1. V2CSe2 in P-3m1: r2SCAN mean atomic volume 15.5 Å^3/atom
2. Mn$_{3}$Mg$_{10}$O$_{16}$ in Pmmm: r2SCAN+U mean atomic volume 10.0 Å^3/atom
3. PbBiO$_{5}$I in Aem2: r2SCAN+rVV10 mean atomic volume 17.7 Å^3/atom
4. BiAsO$_{3}$ in P$\bar{1}$: r2SCAN mean atomic volume 16.2 Å^3/atom
5. HgBaTe$_{2}$ in I4/mcm: r2SCAN+rVV10 mean atomic volume 38.3 Å^3/atom
6. Cs16Ag7Bi8InBr48 in I4/m: HSEsol mean atomic volume 35.4 Å^3/atom
7. Zr4BN in Imma: PBEsol mean atomic volume 17.1 Å^3/atom
8. Sn$_{7}$Co$_{16}$Fe$_{7}$LiP in I4mm: r2SCAN mean atomic volume 12.8 Å^3/atom
9. PtGeS in P2$_{1}$3: r2SCAN+rVV10 mean atomic volume 16.9 Å^3/atom
10. cubic perovskite MgAgF$_{3}$: r2SCAN+rVV10 mean atomic volume 11.7 Å^3/atom
11. BiOs$_{4}$ReTi$_{6}$ in P4/mmm: r2SCAN mean atomic volume 16.1 Å^3/atom
12. BeNiNb$_{4}$Ta$_{4}$Si$_{2}$ in P4: r2SCAN mean atomic volume 15.7 Å^3/atom
13. gallium chloride in P2$_{1}$/c: optB86b-vdW mean atomic volume 27.3 Å^3/atom; vs experiment: GaCl3 (C2/m): volume 29.31 Å³/atom (diffraction)
14. uranyl selenite in P2$_{1}$/m: r2SCAN+D4 mean atomic volume 15.1 Å^3/atom; vs experiment: volume 15.22 Å³/atom (diffraction)
15. V$_{6}$Mg$_{5}$Ca$_{4}$O$_{24}$ in I4$_{1}$22: HSE06 mean atomic volume 12.1 Å^3/atom
16. Sb$_{4}$SiTe$_{7}$ in P$\bar{3}$m1: r2SCAN+D4 mean atomic volume 31.5 Å^3/atom
17. TiCu3 in P63/mmc: r2SCAN mean atomic volume 12.7 Å^3/atom
18. Hg$_{2}$AgYCaSrO$_{6}$ in P2$_{1}$/m: r2SCAN+rVV10 mean atomic volume 16.8 Å^3/atom
19. WCrMg$_{2}$O$_{6}$ in P1: r2SCAN+U mean atomic volume 10.3 Å^3/atom
20. CdCaS$_{2}$ in R$\bar{3}$m: r2SCAN+rVV10 mean atomic volume 21.4 Å^3/atom
21. Ir$_{3}$KO$_{6}$ in Cmcm: r2SCAN mean atomic volume 15.6 Å^3/atom
22. In$_{3}$SbSe$_{3}$ in Pm: r2SCAN+rVV10 mean atomic volume 31.9 Å^3/atom
23. KAg2TaS4 in Ama2: r2SCAN mean atomic volume 28.3 Å^3/atom
24. Li2NdCuOSeS in P4/nmm, No. 129: r2SCAN+rVV10 mean atomic volume 16.5 Å^3/atom
25. K2MgNb2O4F6 in Fmm2: r2SCAN+rVV10 mean atomic volume 12.6 Å^3/atom
26. PdAgTe$_{4}$ in P$\bar{3}$m1: rev-vdW-DF2 mean atomic volume 25.4 Å^3/atom
27. NiFe$_{2}$P$_{2}$O$_{8}$ in P2$_{1}$/c: r2SCAN+U mean atomic volume 11.4 Å^3/atom
28. tetragonal dimanganese antimonide: r2SCAN mean atomic volume 18.8 Å^3/atom; vs experiment: volume 18.17 Å³/atom (diffraction)
29. RuSn$_{7}$Zr$_{24}$O$_{64}$ in P$\bar{4}$3m: r2SCAN mean atomic volume 11.2 Å^3/atom
30. Na3TaTe4 in Pmn21: r2SCAN+rVV10 mean atomic volume 33.9 Å^3/atom
31. Cu$_{2}$ScSi$_{2}$ in I4/mmm: r2SCAN mean atomic volume 14.5 Å^3/atom
32. Nd$_{4}$Si$_{2}$PO$_{8}$Cl in P2$_{1}$/m: r2SCAN mean atomic volume 15.4 Å^3/atom